crystal; space group; system; theory; remark; result; lab value
Pb2ZrMnO6; P4mm; -; PBE+U; -; largest spin moment on one atom 3.100 μB; -
Mo₃HfO₈; Immm; -; DFT (PBE); doubtful; largest spin moment on one atom 1.138 μB; -
Fe₃Ba₂O₅; P2/m; -; PBE+U; -; largest spin moment on one atom 3.690 μB; -
Al₆In₃Fe₂Ca; P6/mmm; -; DFT (PBE); -; largest spin moment on one atom 0.000 μB; -
TiMnO₂Br₂; Pmm2; -1% biaxial strain in the (001) plane; vdW-DF; -; largest spin moment on one atom 4.460 μB; -
Sn₂Co₃Eu; P6/mmm; -; PBE+U; -; largest spin moment on one atom 6.760 μB; -
ZnGd₂Sb₂; Ibam; -; PBE+U; -; largest spin moment on one atom 6.960 μB; -
CrGaS2Cl2; Pmm2; -; DFT-LDA; -; largest spin moment on one atom 2.671 μB; -
LiCrTiO4; Imma; +1.6% biaxial strain in the (010) plane; DFT-LDA; -; largest spin moment on one atom 2.460 μB; -
InCrF₅; Immm; -; LAK; -; largest spin moment on one atom 3.739 μB; -
Cu3MnRhO5; P2/m; -; DFT (r2SCAN); -; largest spin moment on one atom 3.830 μB; -
HgMnSSe; P3m1; -; DFT (PBEsol); not the ground state; largest spin moment on one atom 4.250 μB; -
Cr₇SrO₁₂; Im3̄; -; PBE+U; -; largest spin moment on one atom 3.060 μB; -
BaMnAsBi; I4̄m2; on the lattice of BaMnSbBi; hybrid DFT (HSE06); -; largest spin moment on one atom 4.319 μB; -
rhombohedral Cr₂Se₃; R3̄; +2.4% biaxial strain in the (0001) plane, other dimensions held; DFT (PBE); -; "largest spin moment on one atom 2.913 μB; energy relative to the unstrained cell 9.013 meV/atom; mean in-plane stress, positive in tension 3.153 GPa"; unstrained Cr2Se3 (R-3): ordered moment 2.6 μB (for Cr, 6.5 K, quoted from the magnetic structure study of Adachi et al.)
tetragonal perovskite VPbO₃; -; +2.25% biaxial strain in the (001) plane; DFT (PBEsol); -; "largest spin moment on one atom 0.885 μB; energy relative to the unstrained cell 6.229 meV/atom; mean in-plane stress, positive in tension 2.991 GPa"; -
PbAgGd; P6₃/mmc; -; DFT (PBE); -; largest spin moment on one atom 6.850 μB; -
Mg2RuMnO6; P21/c; -; PBE+U; -; largest spin moment on one atom 3.760 μB; -
IrLi₂O₃; C2/m; -; DFT (r2SCAN); -; largest spin moment on one atom 0.576 μB; IrLi2O3 (Fddd): ordered moment 0.47 μB (for Ir, for a moment that rotates on an ellipse, at 5.6 K, by neutron diffraction, on a powder)
Cr₄MnSrO₈; Imm2; -; PBE+U; -; largest spin moment on one atom 4.670 μB; -
Ni₂Ca₃O₆; R3̄c; -; PBE+U; -; largest spin moment on one atom 1.760 μB; -
CrBaO₂; P4/mmm; -1% biaxial strain in the (001) plane; DFT (PBE); -; "largest spin moment on one atom 2.771 μB; energy relative to the unstrained cell 2.647 meV/atom; mean in-plane stress, positive in tension -2.559 GPa"; -
VCl2; C2/m; -3% biaxial strain in the (001) plane; WC; -; largest spin moment on one atom 2.293 μB; -
CoCdO₂; Cmmm; -; DFT (r2SCAN); -; largest spin moment on one atom 2.615 μB; -